With HSE06, we obtain for NaAgCu2Se2 (space group P4/nmm) a computed Eg of 0.1 eV.

With r2SCAN+D4, we obtain for rhombohedral trifluorosilane (SiHF3) (space group R3m) a magnetization M of 0.0 μB/atom.

With r2SCAN, we obtain for cubic Sr2RbCsF6 (space group Fm-3m) a crystal density of 3.94 g/cm³, an energy relative to the most stable decomposition products of 49 meV atom⁻¹ and an E_coh of 4.67 eV per atom.

With r2SCAN+rVV10, we obtain for MgIn2Po4 (space group R-3m) a volume per atom of 37 Å³/atom.

Calculations on fluorite-type Sn2Pt (space group Fm-3m) with r2SCAN yield a computed Eg of 0.0 eV.

With r2SCAN, we obtain for monoclinic NiMnO5S (space group C2/m) a formation energy per atom of -1.5 eV per atom.

Calculations on monoclinic V2Mn3Li2Cl12 (space group C2/m) with PBE yield a max. atomic moment of 4.31 μB, a net magnetization of 0.26 T and an energy of the lowest non-ferromagnetic order relative to the ferromagnetic state of -39 meV per magnetic atom.

Calculations on monoclinic BiAgTl2F6 (space group P2_1/c) with HSE06 yield a computed Eg of 4.0 eV.

With r2SCAN, we obtain for tetragonal GaSc (space group P4/mmm) a volume per atom of 19 Å³/atom. Experimentally, GaSc (Cmcm) has a volume of 19.98 Å³/atom (diffraction).

Calculations on MnFeRe2O8 (space group P-1) with r2SCAN+U yield a magnetization M of 0.0 μB/atom.

With r2SCAN, we obtain for trigonal Na6OTe2 (space group P-3m1) a volume per atom of 23 Å³/atom.

Calculations on triclinic TbLiO2 (space group P1) with r2SCAN yield a volume per atom of 13 Å³/atom.

With r2SCAN, we obtain for ScPdSn (space group P-62c) a magnetization M of 0.0 μB/atom.

Calculations on triclinic K35F39 (space group P-1) with r2SCAN+rVV10 yield a crystal density of 2.46 g/cm³, an energy relative to the most stable decomposition products of 28 meV atom⁻¹ and an E_coh of 3.70 eV per atom.

Calculations on CsMn2F6 (space group Fd-3m) with PBE yield a max. atomic moment of 3.76 μB, a net magnetization of 0.68 T, a modulus of the electron spin polarization P(EF) of 100 % and an energy of the lowest non-ferromagnetic order relative to the ferromagnetic state of 28 meV per magnetic atom.

With r2SCAN, we obtain for cubic AuNbTi2 (space group Fm-3m) a formation energy per atom of -0.2 eV per atom.